Simulation summary

With SevenNet-0 (machine-learned potential), we obtain for PtNiCo3 (P3m1) a formation energy of 0.18 eV/atom.
With PBEsol+D3(BJ), we obtain for Mg4SSeTe2 (Cm) (remark: doubtful: it includes the strain energy of another functional's geometry) a formation energy of -1.01 eV/atom.
Calculations on post-perovskite CaRhO₃ with r²SCAN yield a formation energy of -1.96 eV/atom.
Calculations on Ga₂SeS (No. 160) with MACE-MPA-0+D3(BJ) (machine-learned potential) yield a formation energy of -0.66 eV/atom.
Calculations on MgCdHg₃Te₅ (No. 44) with rev-vdW-DF2 (remark: doubtful: it includes the strain energy of another functional's geometry) yield a formation energy of -0.28 eV/atom.
With r²SCAN, we obtain for Ge₃Si (No. 11) a formation energy of 0.02 eV/atom.
Calculations on B₂AsSb (No. 160) with PET-OMat-S (machine-learned potential) yield a formation energy of 0.26 eV/atom.
With PBE+D3(BJ), we obtain for Bi₄Se₃Te₃ (No. 8) a formation energy of -0.24 eV/atom.
Calculations on cesium niobate (CsNbO₃) (No. 38) with MACE-MPA-0 (machine-learned potential) yield a formation energy of -2.47 eV/atom.
Calculations on rubidium cadmium bromide (RbCdBr₃) (No. 221) with SevenNet-0 (machine-learned potential) yield a formation energy of -1.32 eV/atom. When RbCdBr3 (Pnma) is measured, the formation enthalpy is -727 kJ/mol (by solution calorimetry).
With PBEsol, we obtain for InB₄N₅ (No. 160) a formation energy of -0.62 eV/atom.
Calculations on SbAlPAs (No. 156) with PBEsol yield a formation energy of -0.05 eV/atom.
Calculations on Pd₂Pt₂GeSi (No. 187) with PBE yield a formation energy of -0.32 eV/atom.
With PET-MAD-S 1.6 (machine-learned potential), we obtain for CuGaSeTe (No. 107) (remark: doubtful: it includes the strain energy of another functional's geometry) a formation energy of -0.11 eV/atom.
With PET-MAD-S 1.6 (machine-learned potential), we obtain for La₂Ag₄PbGa (No. 166) a formation energy of -0.31 eV/atom.
Calculations on Zr₃SnO₈ (No. 71) with r²SCAN yield a formation energy of -3.21 eV/atom.